Computed values

Ba2PdH (space group P4/mmm, tetragonal) by r2SCAN meta-GGA -> formation energy from the elements -0.5 eV/atom
crystal of ZnSe grown at anion share 0.45 and a temperature of 900 °C, with nitrogen doping of 10^16.5 per cm³ by VASP (PBEsol) -> log₁₀(p/cm⁻³) 16.54, acceptor energy level 0.0820 eV, log10 of the compensating charge density in cm⁻³ 12.34, supersaturation of the dopant -0.167 eV
alpha-PbO2-type SnO2 by HSE06 hybrid DFT -> computed direct gap E_g^dir 3.21 eV [measured: SnO2 (Pbcn): band gap = 3.74 eV (film, optical transmission)]
RaBaMgH6 (space group P3m1) by HSE06 hybrid DFT -> computed direct gap E_g^dir 3.90 eV
SnCl4 (space group P21/c, monoclinic) by TASK -> excess of the minimum direct energy gap over E_g (DFT, TASK functional) 0.00 eV
RbNa2BO3 (space group Pmmn, orthorhombic) by r2SCAN meta-GGA -> computed direct gap E_g^dir 4.09 eV
KNb2Se4 (space group Pmm2, orthorhombic) by r2SCAN meta-GGA -> formation energy from the elements -1.2 eV/atom
Ti2Nb2CuZn (space group Pmma) by r2SCAN meta-GGA -> cell volume per atom 16 Å³ per atom
Hf2Pd3Au3 (space group P-4m2) by r2SCAN meta-GGA -> cell volume per atom 17 Å³ per atom
crystal of BP grown at anion share 1 and a temperature of 1100 °C, with beryllium doping of 10^18.4 per cm³ by our DFT code (r2SCAN) -> log₁₀(p/cm⁻³) 18.17, log10 of the compensating charge density in cm⁻³ 14.14, supersaturation of the dopant 0.0595 eV
SiC: 4H-SiC with 3 O added, structure acf5cb by our DFT code (PBEsol) -> energy relative to the starting structure -1.25 eV
Rb3BS3 (space group P21/c) by r2SCAN+rVV10 -> crystallographic density D_x 2.97 g/cm^3, ΔE vs. competing phases -126 meV/atom, cohesive energy 3.81 eV/atom
SrCd2I6 (space group P-31m, trigonal), (0001) surface plane by r2SCAN+rVV10 -> valence band maximum below the vacuum level 6.8 eV
NaAs4O6Cl (space group Cm, monoclinic), (112) surface plane by band alignment in G0W0 (on r2SCAN's bands) -> G₀W₀ ionisation potential (IP) 7.55 eV, electron affinity χ of the lowest-energy surface from G_0W_0 1.93 eV
Th7Rh3 (space group P63mc, hexagonal), (10-10) surface plane by r2SCAN meta-GGA -> E_vac − E_F 3.0 eV
TiNb2SnH2 (space group Ama2), (011) surface, another cut by r2SCAN+rVV10 -> E_surf 1.8 J/m2
gamma-CuI (space group F-43m, cubic) by PBE0 -> computed direct gap E_g^dir 3.27 eV, crystallographic density D_x 5.60 g/cm^3 [measured: band gap = 2.95 eV, density = 5.6 g/cm³ (marshite, given as specific gravity)]
CaCu2 (space group Imma, orthorhombic) by GGA-PBE -> formation energy from the elements -0.1 eV/atom
Hf2NiPt5 (space group P-62m) by r2SCAN meta-GGA -> cell volume per atom 16 Å³ per atom
Y3Si5 contact to 3 × 10²⁰ cm⁻³ doped Si by our DFT code (PBE) -> electron SBH 0.0499 eV, work of separation W_sep 2.64 J/m2, depth of the Fermi level E_F inside the slab's energy bands 0.00 eV, decimal logarithm of the specific contact resistivity ρ_c on the p-doped semiconductor -8.49 Ω cm²
alpha-ZrNCl (space group Pmmn), (001) surface by band alignment in G0W0 (on r2SCAN's bands) -> G₀W₀ ionisation potential (IP) 7.49 eV, electron affinity χ of the lowest-energy surface from G_0W_0 4.31 eV
Si: silicon with 2 Pt and 2 H added, in charge state −2, structure 4dc71c by our DFT code (PBEsol) -> energy relative to the starting structure -0.53 eV
GdRu2SiC (space group Cmcm, orthorhombic) by r2SCAN meta-GGA -> cell volume per atom 15 Å³ per atom [measured: volume = 15.17 Å³/atom (293 K, diffraction)]
AgTe (space group Fm-3m, cubic), (100) surface plane by r2SCAN meta-GGA -> E_vac − E_F 5.0 eV